- KHoS2 (space group R-3m): DFT (PBEsol) (remark: not the ground state) net magnetic moment 1.00 μB/atom
- I6Rb2Re (space group Fm-3m), (111) surface plane, 19.4 Å film: DFT-LDA (remark: not the ground state) net magnetic moment 0.33 μB/atom
- Fe4MnNi (space group Amm2), (010) surface plane, 4.2 Å film: hybrid DFT (HSE06) net magnetic moment 2.83 μB/atom
- As2Cu2U (space group P-3m1), (11-20) surface plane, 8.0 Å film: DFT (PBEsol) net magnetic moment 0.40 μB/atom
- Mn4Nb5W (space group P4/mmm), (110) surface plane, 8.7 Å film: hybrid DFT (HSE06) net magnetic moment 0.68 μB/atom
- CrMnRuSb (space group F-43m), (110) surface plane, 4.3 Å film: DFT (PBEsol) (remark: doubtful: the cells may be in different spin or electronic states, so their differences needn't come from the stated change) net magnetic moment 1.95 μB/atom
- Fe2Ga3 (space group P-3m1): DFT (r2SCAN) net magnetic moment 0.90 μB/atom
- Co2Ni5Pt2 (space group C2/m), (001) surface plane, 10.8 Å film: DFT (PBEsol) net magnetic moment 0.89 μB/atom
- MnGe (manganese monogermanide) (space group P6/mmm), (10-11) surface plane, 10.8 Å film: DFT-LDA net magnetic moment 1.27 μB/atom
- Pd2SnTb, (110)-oriented film, about 10 Å thick, with Pb for the outermost Sn: DFT (r2SCAN) (remark: doubtful: the cell isn't fully relaxed) net magnetic moment 1.55 μB/atom
- Ta4Nb4Cr12Co3Ni (space group C2/m): DFT (PBEsol) net magnetic moment 0.08 μB/atom
- Cu2NiRh (space group R-3m), (11-20) surface plane, 5.1 Å film: hybrid DFT (HSE06) net magnetic moment 0.51 μB/atom
- Au3Mg2Ti (space group P4/mmm): TM net magnetic moment 0.15 μB/atom
- Co3Cu2 (space group R-3m), (10-11) surface plane, 4.3 Å film: DFT (r2SCAN) net magnetic moment 1.13 μB/atom
- DyVO4 (dysprosium orthovanadate) (space group I4_1/amd): PBE0 net magnetic moment 0.83 μB/atom
- NiPt4 (space group I4/m), (110) surface plane, 4.3 Å film: DFT (PBEsol) net magnetic moment 0.00 μB/atom
- CoCr2Se4 (space group C2/m): hybrid DFT (HSE06) net magnetic moment 1.00 μB/atom
- CoCu2 (space group P-6m2), (11-20) surface plane, 6.2 Å film: DFT (r2SCAN) net magnetic moment 0.62 μB/atom
- CoPd2 (space group Immm), (110) surface plane, 10.9 Å film: rMS-RPBEl net magnetic moment 0.91 μB/atom
- Al5Co4V (space group P4/mmm), (110) surface plane, 5.9 Å film: DFT (r2SCAN) (remark: doubtful) net magnetic moment 0.32 μB/atom
- Co2Mn4SiSn (space group P-4m2): DFT (r2SCAN) net magnetic moment 1.88 μB/atom
- Au2Gd2Sn (space group P4/mbm), (100) surface plane, 3.9 Å film: MS0 net magnetic moment 3.02 μB/atom
- PdNiCu2 (space group R-3m), (11-20) surface, 5.2 Å film: hybrid DFT (HSE06) net magnetic moment 0.25 μB/atom
- CsVAs2S7 (space group C2): hybrid DFT (HSE06) net magnetic moment 0.18 μB/atom
- Fe4GaZn (space group C2/m), (100) surface plane, 14.0 Å film: HISS net magnetic moment 1.85 μB/atom
- F6Mn2Sr (space group P-31m), (10-11) surface plane, 14.0 Å film: hybrid DFT (HSE06) net magnetic moment 1.11 μB/atom
- GdTe2 (gadolinium ditelluride) (space group P4/nmm), (100) surface plane, 11.0 Å film: DFT (r2SCAN) net magnetic moment 2.29 μB/atom
- Co4FePt5 (space group Pmmm): DFT (r2SCAN) net magnetic moment 1.32 μB/atom
- GaMnNiPd (space group I-4m2): DFT-LDA net magnetic moment 1.00 μB/atom
- CrRh5V2 (space group Amm2): DFT (PBEsol) (remark: not the ground state) net magnetic moment 0.23 μB/atom
- USbTe (space group P4/nmm): HSE03 net magnetic moment 0.90 μB/atom; vs measured: saturation moment per atom 0.6433 μB (2 K, vibrating-sample magnetometry)
- CFeGaLa2 (space group P4/mmm): rMS-RPBEl net magnetic moment 0.15 μB/atom